Computed values

compound & space group & system & functional & remark & result & experiment \\
\hline
tetragonal TlInSe2 & I4/mcm & - & DFT-PBE & - & formation energy per atom -0.53 eV/atom & - \\
MgMnP2O7 & C2 & - & DFT (r2SCAN) & - & net magnetic moment μ 0.00 μB/atom & - \\
tetragonal Al4 Cu1 Sb5 Zn1 & I-4 & - & DFT (r2SCAN) & - & mass per unit volume 4.75 g/cm³; decomposition energy (negative if stable) 106 meV/atom; cohesive energy (E_coh) 3.07 eV/atom & - \\
tetragonal Cl2 F1 Ti1 & P4_2/mmc & - & r2SCAN+rVV10 & the magnetic order is undecided & min(E_non-FM) − EFM 0.0 meV per magnetic atom & - \\
rhombohedral Al1 P1 S1 Zn1 & R3 & - & DFT (r2SCAN) & - & formation energy per atom -0.72 eV/atom & - \\
SrLu2O4 & Pnma & - & hybrid DFT (HSE06) & - & volume per atom 14.0 Å³/atom & - \\
tetragonal Bi1 Mn1 Na1 O4 & P4/nmm & - & r2SCAN+U & - & formation energy per atom -1.63 eV/atom & - \\
triclinic Cl1 H1 O3 Si2 & P1 & - & optB86b-vdW & - & E_exfol 12.3 meV/Å^2; IP of the freestanding monolayer 8.03 eV; net sheet magnetisation of a free-standing layer 0 μB per nm²; computed difference between the minimum direct gap and the fundamental band gap of the freestanding monolayer 0.02 eV; computed band gap increase from bulk to freestanding monolayer 0.21 eV & - \\
tetragonal Mn2 N1 Ti1 & P4/nmm & - & r2SCAN+rVV10 & - & volume per atom 11.5 Å³/atom & - \\
orthorhombic B10 Mg3 Re2 & Cmmm & - & DFT-PBE & - & volume per atom 8.9 Å³/atom & - \\
cubic Eu1 Ir1 P1 & P2_13 & - & DFT (r2SCAN) & - & G 32 GPa; E 87 GPa & - \\
cubic O2 Po1 & Fm-3m & - & DFT (r2SCAN) & - & formation energy per atom -1.02 eV/atom & formation enthalpy = -60 kcal/mol (298 K) \\
rhombohedral As1 Eu1 Yb1 & R3m & - & DFT (r2SCAN) & - & net magnetic moment μ 2.63 μB/atom & - \\
rhombohedral N1 O1 P1 & R32 & - & DFT-PBE & - & volume per atom 17.4 Å³/atom & - \\
monoclinic Cu1 Ga1 K1 O3 & C2/c & - & DFT (r2SCAN) & - & net magnetic moment μ 0.00 μB/atom & - \\
hexagonal C4 Cu1 Rb3 & P6_3/mmc & - & DFT (r2SCAN) & - & ion-clamped dielectric constant (r²SCAN) 2.85 & - \\
NbCo7 & Fm-3m & - & DFT (r2SCAN) & - & mass per unit volume 9.10 g/cm³; decomposition energy (negative if stable) 124 meV/atom; cohesive energy (E_coh) 4.85 eV/atom; DOS at the Fermi level 0.73 per eV per atom & - \\
Na2Cu4S3 & C2/m & - & DFT (r2SCAN) & - & formation energy per atom -0.62 eV/atom & - \\
monoclinic Cs2 Gd1 I6 K1 & P2_1/c & - & DFT-PBE & - & volume per atom 52.0 Å³/atom & - \\
PdBi2 & Pa-3 & compare: structure & RPBE against the same structure & - & E − E_ref (RPBE, ref: lower-energy structure in the trial report) 71 meV/atom & - \\
HoVO4 & I41/amd & - & hybrid DFT (HSE06) & 4f levels left out & computed bandgap 4.48 eV & band gap = 3.79 eV (optical absorption) \\
hexagonal O1 Ra1 & P6_3/mmc & - & DFT (r2SCAN) & - & mass per unit volume 8.84 g/cm³; cohesive energy (E_coh) 4.66 eV/atom & - \\
antifluorite K2ReCl6 & Fm-3m & - & DFT (r2SCAN) & - & largest atomic magnetic moment 1.83 μ_B; magnetization 0.00 T; min(E_non-FM) − EFM -14 meV per magnetic atom & ordered moment = 2.6 μB (for Re, neutron diffraction) \\
monoclinic Cr1 O6 Si2 & C2 & - & r2SCAN+U & - & volume per atom 13.2 Å³/atom & - \\
4H-SnS2 & P6_3mc & - & rev-vdW-DF2 & - & net magnetic moment μ 0.00 μB/atom & - \\
cubic Ca1 O2 & Pa-3 & no spin & DFT-PBE & - & volume per atom 13.6 Å³/atom & - \\
Zr3Ir2Si & Fd-3m & - & DFT (r2SCAN) & - & formation energy per atom -0.90 eV/atom & - \\
monoclinic Cr1 Mn1 O4 & P2/c & - & r2SCAN+U & - & largest atomic magnetic moment 2.75 μ_B; magnetization 0.94 T; magnitude of the spin polarisation of the Fermi-level density of states 100 %; min(E_non-FM) − EFM 24 meV per magnetic atom & Mn0.5Cr0.5O2 (alloy, orthorhombically distorted rutile, CaCl2 type, Pnnm): saturation moment per atom = 0.107 μB \\
USbTe & P4/nmm & - & DFT (r2SCAN) & the magnetic order is undecided & net magnetic moment μ 0.92 μB/atom & saturation moment per atom = 0.6433 μB (2 K, vibrating-sample magnetometry) \\
orthorhombic Au1 B1 F4 & Cmcm & - & DFT (r2SCAN) & - & mass per unit volume 5.17 g/cm³; decomposition energy (negative if stable) 63 meV/atom; cohesive energy (E_coh) 4.38 eV/atom & - \\
rhombohedral Ba2 Br4 Cs3 Sb1 & R-3m & - & hybrid DFT (HSE06) & - & computed bandgap 1.69 eV & - \\
tetragonal Ba2 Cu4 La2 O9 & P4mm & - & DFT (r2SCAN) & - & volume per atom 14.1 Å³/atom & - \\